Simulation summary

compound	space group	functional	remark	volume [Å³/atom]	experimental value
alpha-sodium molybdate	-	r²SCAN+D4	-	13.2	volume = 13.50 Å³/atom (298 K, diffraction)
CeSn3	Pm-3m, No. 221	vdW-DF3-opt2	-	25.8	volume = 26.14 Å³/atom (diffraction)
diiron phosphide (Fe2P)	P-62m, No. 189	PBE+U	-	13.4	volume = 11.46 Å³/atom (diffraction)
BaTe4O9	C2/c, No. 15	B3LYP	-	18.6	volume = 16.88 Å³/atom (293 K, diffraction)
CsBi3Se5	Pnma, No. 62	DFT (PBEsol)	-	32.1	volume = 32.86 Å³/atom (293 K, diffraction)
titanium dibromide (TiBr2)	P-3m1, No. 164	DFT (PBEsol)	it relaxed far from the starting structure	23.6	-
HoAu2	I4/mmm, No. 139	LAK	-	21.8	volume = 20.15 Å³/atom (diffraction)
rock-salt lanthanum monoselenide	Fm-3m, No. 225	BLYP	-	30.1	volume = 27.82 Å³/atom (diffraction)
Lu5Si3	P63/mcm	PET-MAD (a learned potential that was trained on r²SCAN), at its own relaxed structure and not DFT's	-	22.1	volume = 22.35 Å³/atom (diffraction)
beryllium iodide (BeI2)	I41/acd, No. 142	RPBE	it relaxed far from the starting structure	44.4	volume = 33.01 Å³/atom (diffraction)
marcasite-type iron diselenide	-	HSE06 hybrid DFT	-	16.5	volume = 16.58 Å³/atom (diffraction)
potassium disilicate (K2Si2O5)	Cc, No. 9	BEEF-vdW	-	16.0	volume = 15.15 Å³/atom (150 K, diffraction)
hcp Sc	P63/mmc	PBE0	-	25.0	volume = 24.81 Å³/atom (diffraction)
Ba2BiInSe5	Cmc21	rVV10	-	31.5	volume = 30.29 Å³/atom (293 K, diffraction)
xenotime-type scandium phosphate	-	PBE+D3	-	10.6	volume = 10.43 Å³/atom (diffraction)
tetragonal cerium dicarbide	I4/mmm, No. 139	MS2	-	15.3	volume = 16.21 Å³/atom (diffraction)